[PBE] Tl3AsSe3 (R3m): cell volume per atom = 31.9 Å³/atom [experiment: volume 28.50 Å³/atom (diffraction)]
[PW91] Au2Cu3 (C2/m), (001) surface, 16.7 Å film: electronic DOS in a window of about ±0.2 eV centered on the Fermi energy = 0.286 states/eV per atom
[r²SCAN+D4] BiSbSTe₂ (R3m), P_{Te} center (next to 3 Bi and 3 S), +1% (0001) epitaxial strain, dopant fraction 1/14 (remark: doubtful: the cells may differ in a second way, such as a distortion that only some of them made, so their differences needn't come from the stated change): calculated largest energy gap near the Fermi level = 0.946 eV
[PBE] fluorite-type SrCl2 (Fm-3m), (110) surface, 17.1 Å film (remark: doubtful: it includes the strain energy of another functional's geometry): specific surface energy = 0.26 J m-2